At the r²SCAN level, neutral interstitial Ge (Ge_i) in hexagonal-diamond Ge (48-atom host supercell) (remark: doubtful) shows a M_tot per cell of 0.500 Bohr magnetons and a maximum local spin moment of 0.097 Bohr magnetons.
According to rev-vdW-DF2, Nb substituting for Hf in HfZrSe4 (P-3m1) (under +1.5% of biaxial strain in the (0001) plane, 1 in 4) has a theoretical energy of the lowest unoccupied state relative to the highest occupied state of 0.000 eV.
At the r2SCAN+rVV10 level, SnPb3O4 (I4mm, tetragonal) shows a theoretical bandgap of 1.02 eV.
At the HSE06@PBE level, an isolated sheet of ZnPS3 (C2/m, monoclinic) (2-layer) shows an ionization potential (IP) of 6.70 eV.
According to HSE06@PBE, Na2CO3 (P-1) has a theoretical largest energy gap near the Fermi level of 5.669 eV and a theoretical energy of the lowest unoccupied state relative to the highest occupied state of 5.669 eV.
At the LDA level, Se-site Sb (SbSe) (next to 1 Cd and 3 Zn) in CdZnSSe (P3m1, trigonal) (1 of 8 replaced) (remark: doubtful: the moment doesn't fit the electron count, so bands are partly filled on this k-mesh) shows a M_tot per cell of 0.559 Bohr magnetons and a maximum local spin moment of 0.113 Bohr magnetons.
According to GGA-PBE, N-site Se (SeN) in a sheet of BN (1 of 16 replaced) (remark: doubtful) has an ionization potential (IP) of 2.78 eV.
According to GGA-PBEsol, the (010) surface of NiSi (Pmmn) (11.5 Å film) has an electronic DOS in a window of about ±0.2 eV centered on the Fermi energy of 0.353 states/eV per atom.
According to r²SCAN, a neutral O vacancy (site 2 of 4) in HfSn3O8 (Pmmm) (24-atom cell, from the pure elements) has an E_form of 4.73 eV.
According to GGA-PBEsol, Fe (Fm-3m, cubic) (remark: doubtful) has a Poisson's ratio νH in the Hill approximation of 0.259, a polycrystalline longitudinal elastic wave velocity vl of 7.748 km s⁻¹, a polycrystalline shear wave velocity of 4.416 km s⁻¹ and a Debye temperature from elastic constants of 681.8 K. In the lab, Fe (Im-3m) shows a Poisson's ratio of 0.293 (293 K), a longitudinal speed of sound of 5960 m/s (298 K, Armco iron) and a transverse speed of sound of 3224 m/s (293 K). In the lab, Fe (α, Im-3m) shows a Debye temperature of 470 K (bulk).
According to GGA-PBEsol, a neutral Nb vacancy (VNb) in YNbO4 (P2/c, monoclinic) (24-site supercell, all Δμ = 0 relative to the elemental phases) has an E_form of 17.19 eV.
At the AM05 level, neutral antisite Si on the Ni sublattice (SiNi) in CoNiSi4 (R-3m, rhombohedral) (24-site supercell, all Δμ = 0 relative to the elemental phases) (remark: doubtful: it includes the strain energy of another functional's geometry) shows an E_form of 3.02 eV.
According to RPBE, a neutral Cd vacancy (VCd) in ordered Cd0.5Zn0.5Se (Pmc21, orthorhombic) (32-atom host supercell) (remark: doubtful: the moment doesn't fit the electron count, so bands are partly filled on this k-mesh) has a theoretical largest energy gap near the Fermi level of 0.965 eV and a theoretical energy of the lowest unoccupied state relative to the highest occupied state of 0.000 eV. As measured, undoped Cd0.5Zn0.5Se (alloy, F-43m) has a band gap of 2.1 eV (experimental value quoted from Adachi's 2009 compilation).
At the PBE+D3 level, an isolated sheet of Sb2Te3 (Pnma, orthorhombic) (2-layer) shows an electron affinity of 4.21 eV.
At the BLYP level, TiTaC2 (R-3m, rhombohedral) shows an electronic DOS in a window of about ±0.4 eV centered on the Fermi energy of 0.294 states/eV per atom.
At the r²SCAN level, the (0 1 0) WMoGeSi3 surface (Amm2, orthorhombic) (6.8 Å thick film) shows a surface energy of 2.21 J/m2.
At the GGA-PBEsol level, the (0 1 0) TaW2Mo3 surface (Cmm2, orthorhombic) (4.5 Å thick film) shows an electronic DOS in a window of about ±0.2 eV centered on the Fermi energy of 1.130 states/eV per atom.
According to PET-MAD-S 1.6 (machine-learned potential), Al substituting for Ge (site 5 of 5) in Ge5Si7 (P1) (1 in 10) has a substitutional energy of 0.52 eV.
At the r2SCAN+D3(BJ)-ATM level, Si3GeO8 (P1) shows an average electronic part of the relative permittivity of 2.060 and a static refractive index n(0) averaged over directions of 1.435.
At the PET-OMAD-S (machine-learned potential) level, ordered WSe1.5Te0.5 (Pmn21, orthorhombic) (remark: doubtful: it includes the strain energy of another functional's geometry) shows a heat of formation of -0.44 eV atom⁻¹.
According to SevenNet-l3i5 (machine-learned potential), the (1 1 1) fcc Cu surface (10.3 Å thick film) has a surface energy of 1.39 J/m2. In experiments on Cu (Fm-3m), the mean surface energy is 1.72 J/m² (at melting point).
According to GGA-PBE, a neutral Mn vacancy (VMn) in pyrochlore In2Mn2O7 (44-atom host supercell) has a M_tot per cell of 17 Bohr magnetons and a maximum local spin moment of 2.759 Bohr magnetons.
At the r²SCAN level, the (1 1 0) VNbO4 surface (I41md, tetragonal) (9.4 Å thick film) shows a surface energy of 1.12 J/m2.
At the r²SCAN level, the (111) surface of L12 TiNi3 (Pm-3m) (4.1 Å film) shows a work function φ of 4.73 eV.
At the GGA-PBE level, the (001) surface of HfSnO4 (P2/c) (5.3 Å film) shows a surface energy of 1.20 J/m2.
According to LDA, the (0 1 0) ordered AlAs0.5Sb0.5 surface (Cm, monoclinic) (13.2 Å thick film) (remark: doubtful: it includes the strain energy of another functional's geometry) has a surface energy of 0.74 J/m2.
According to r²SCAN, Ga2BAl3N6 (P31m) has a heat of formation of -1.20 eV atom⁻¹.
At the GGA-PBE level, the (1 1 1) NiSi2 surface (Fm-3m, cubic) (6.2 Å thick film) shows an electronic DOS in a window of about ±0.2 eV centered on the Fermi energy of 0.429 states/eV per atom.
According to HSE06, Te-site Br (BrTe) in a sheet of MoSTe (1 of 12 replaced) has a theoretical largest energy gap near the Fermi level of 1.037 eV and a maximum local spin moment of 0.196 Bohr magnetons.
According to SCAN, the (11-20) ordered In0.5Al0.5Sb surface (P3m1, trigonal) (8.9 Å thick film) has an ionization potential (IP) of 5.07 eV.
According to SevenNet-l3i5 (machine-learned potential), ZnSiTe3 (R3m, rhombohedral) (remark: doubtful: it includes the strain energy of another functional's geometry) has a heat of formation of -0.02 eV atom⁻¹.
At the GGA-PBEsol level, a neutral Br-on-I antisite in a sheet of La2C2IBr (24-atom cell) shows an electronic DOS in a window of about ±0.4 eV centered on the Fermi energy of 0.273 states/eV per atom.